Task: estimate the GW (G0W0 from PBEsol) result for cubic lithium antimonide ((111) biaxial strain, ε = -1.2%).
Answer: computed minimum direct band gap 3.152 eV
Measurements on Li3Sb (Fm-3m) find a smallest direct gap of 3.1 eV (film, optical).

Task: estimate the revTPSS result for hexagonal Ti2CS (P63/mmc) (P = 8 GPa).
Answer: N(E) within ~0.2 eV of EF 0.238 states/eV per atom

Q: What does DFT-LDA give for SnGe2Te3 (Cm) (remark: doubtful: it includes the strain energy of another functional's geometry)?
A: The enthalpy of formation is -0.10 eV atom⁻¹.

Q: What does GGA-PBEsol give for TiHf2NbO8 (Pmmm)?
A: The longest Hf–neighbour distance in the first coordination sphere is 2.074 Å.